First-principles data

| crystal | space group | case | method | result | measured |
|---|---|---|---|---|---|
| BiSb3Se4Te2 | - | sheet | GGA-PBE | ionization potential (IP) 5.59 eV | - |
| Na3YCl6 | R-3, rhombohedral | - | GGA-PBE | atomic volume 27.7 A^3/atom | Na3YCl6 (P21/c): volume = 25.23 Å³/atom (293 K, diffraction) |
| IrTe2 | C2/m, monoclinic | biaxially strained by +1% in the (001) plane | GGA-PBEsol | atomic volume 23.8 A^3/atom | unstrained IrTe2 (C2): volume = 23.77 Å³/atom (100 K, diffraction) |
| Li2Sn2O5 | Ccc2, orthorhombic | +1.5% uniaxial deformation along [010], cell otherwise fixed | rigid-ion Morse (force field) | E(ε) − E(0) 0.832 meV per atom; applied uniaxial stress (σ > 0 for tension) 1.127 GPa | - |
| ScCuOSe | Pmm2 | on the lattice of ScCuOTe | PBE0 | computed lowest direct band-gap energy E_dir 2.078 eV | - |
| SnSi4Ge5 | R3m, rhombohedral | biaxially strained by -1% in the (10-10) plane | PET-OMat-S (machine-learned potential) | E(ε) − E(0) 2.160 meV per atom; half-trace of the in-plane stress tensor (compression negative) -1.501 GPa | - |
| CuPt-ordered In2PAs | R3m | - | PET-OMAD-S+D3(BJ) (machine-learned potential) | ΔH_f -0.13 eV/atom | - |
| SrHfC4 | C2/m, monoclinic | - | PET-OMat-S (machine-learned potential) | minimum optical phonon frequency ω_min at the Γ point (imaginary modes negative) 90.57 cm-1 | - |